{"compound": "GaTlTe2", "space_group": "I4/mcm", "method": "r2SCANh", "characteristic Debye temperature Θ [K]": 152, "experimental value": "Debye temperature 155 K (TlSe type)"}
{"compound": "IrSe2", "space_group": "Pnma", "method": "vdW-DF2", "ΔEf [eV atom⁻¹]": -0.29}
{"compound": "α-Ta5Si3", "space_group": "I4/mcm", "method": "SCAN", "average volume per atom [A^3/atom]": 15.6, "experimental value": "volume 15.76 Å³/atom (diffraction)"}
{"compound": "InI", "space_group": "Cmcm", "method": "r2SCANh", "computed smallest direct gap [eV]": 2.04}
{"compound": "In2Na2GeS6", "space_group": "Cc", "method": "AM05", "average volume per atom [A^3/atom]": 26.2, "experimental value": "volume 25.07 Å³/atom (293 K, diffraction)"}
{"compound": "covellite CuS", "space_group": "P63/mmc", "method": "BEEF-vdW", "net spin moment [μB per atom]": 0.00}
{"compound": "TlCr5Se8", "space_group": "C2/m", "method": "rVV10", "average volume per atom [A^3/atom]": 21.5, "experimental value": "volume 20.76 Å³/atom (diffraction)"}
{"compound": "ZnSe", "method": "PBE", "remark": "without LO-TO splitting", "highest-frequency Γ mode without LO–TO splitting [cm^-1]": 194, "experimental value": "highest zone-centre phonon 205 cm⁻¹ (zinc blende, powder, 300 K, Raman scattering)"}
{"compound": "NiCr2O4", "space_group": "Fd-3m", "method": "PBE+D3", "remark": "D3 may have made this false", "ΔEf [eV atom⁻¹]": -1.60, "experimental value": "formation enthalpy -1375.7 kJ/mol (cubic, 298 K)"}
{"compound": "zinc-blende GaAs", "space_group": "F-43m", "method": "revPBE+D3", "optical dielectric constant": 13.2, "experimental value": "electronic permittivity 10.88 (300 K, derived from static permittivity and phonon energies by Lyddane-Sachs-Teller relation)"}
{"compound": "CePt2", "space_group": "Fd-3m", "method": "r2SCAN+rVV10", "ΔEf [eV atom⁻¹]": -1.10}
{"compound": "CsCeCdSe3", "space_group": "Cmcm", "method": "HSEsol", "ΔEf [eV atom⁻¹]": -1.61}
{"compound": "CsCdAuS2", "space_group": "Cmme", "method": "r2SCAN0", "average volume per atom [A^3/atom]": 28.7, "experimental value": "volume 27.93 Å³/atom (diffraction)"}
{"compound": "BaZnF4", "space_group": "Cmc21", "method": "LDA", "ΔEf [eV atom⁻¹]": -3.33}
{"compound": "MnBaF4", "space_group": "Cmc21", "method": "r2SCAN+D4", "remark": "in its own antiferromagnetic order", "net spin moment [μB per atom]": 0.00}
{"compound": "B2 TlCl", "method": "rev-vdW-DF2", "average volume per atom [A^3/atom]": 28.0, "experimental value": "volume 29.68 Å³/atom (diffraction)"}
{"compound": "B2 AlNi", "space_group": "Pm-3m", "method": "HSEsol", "elastic stiffness c33 [GPa]": 250, "elastic stiffness c44 [GPa]": 129, "elastic stiffness c66 [GPa]": 129, "experimental value": "C44 116.8 GPa (single crystal)"}
{"compound": "CaTa4O11", "space_group": "P6322", "method": "SCAN", "average volume per atom [A^3/atom]": 12.8, "experimental value": "volume 12.81 Å³/atom (diffraction)"}
{"compound": "C", "space_group": "Fd-3m", "method": "r2SCANh", "computed band-gap energy [eV]": 5.09, "experimental value": "band gap 5.33 eV (diamond, indirect)"}
{"compound": "rock salt UO", "method": "optB86b-vdW", "net spin moment [μB per atom]": 0.95}
{"compound": "stannite-type SnZnCu2Se4", "method": "SCAN", "cell length a [Å]": 5.678, "cell parameter along the c axis [Å]": 11.384, "experimental value": "a = 5.681, c = 11.34 Å (stannite, 300 K)"}
{"compound": "D024 Pd3Zr", "method": "optB86b-vdW", "ΔEf [eV atom⁻¹]": -0.86, "experimental value": "formation enthalpy -0.875 eV per atom"}
{"compound": "LiN3", "space_group": "C2/m", "method": "HSEsol", "cell length a [Å]": 5.490, "lattice constant b [Å]": 3.283, "cell parameter along the c axis [Å]": 4.803, "angle β between lattice vectors a and c [degrees]": 104.88, "experimental value": "a = 5.627, b = 3.319, c = 4.979 Å (on the paper's own axes)"}
{"compound": "cattierite (CoS2)", "method": "PBE0", "net spin moment [μB per atom]": 0.33, "experimental value": "saturation moment per atom 0.27 μB (pyrite)"}